Calculated properties

We ran LAK on Hf1 N2 Nb1 [#156] (in the unit cell of TaNbN₂) and found that its density of states within about 0.2 eV of the Fermi level is 0.714 states/eV per atom and its mean Fermi velocity is 2.893 10⁵ m/s.
When SnC [R3m] (+0.75% biaxial strain in the (0001) plane) is calculated with r²SCAN, the hole mass (harmonic mean over directions) is 0.178 m_e.
When ordered W₀.₂₅Mo₀.₇₅O₃ [#6] ((001)-plane biaxial strain: +1.2%) is calculated with PBEsol, the calculated band gap is 1.49 eV.
When W3ZrSe8 [Pmm2] is calculated with GFN1-xTB (tight binding), the volume is 20.0 Å³/atom.
When Hf1 Si1 [#65] is calculated with LAK, the volume is 17.9 Å³/atom. When Hf1 Si1 (Pnma) is measured, the volume is 16.97 Å³/atom (diffraction).
We ran r²SCAN on CuInW2O8 [P2] (+2% uniaxial strain along [001]) (remark: doubtful) and found that its hole mass (harmonic mean over directions) is 2.689 m_e.
We ran LAK on Cd1 Cs2 O6 S1 Se1 [#166] (R3̄m atomic arrangement with 0% mixed pairs) (remark: doubtful: it includes the strain energy of another functional's geometry) and found that its energy relative to the R3m order is 2.298 meV/atom.
We ran PBEsol on Ba2 S6 Sb1 Ti1 [#164] and found that its volume is 23.9 Å³/atom.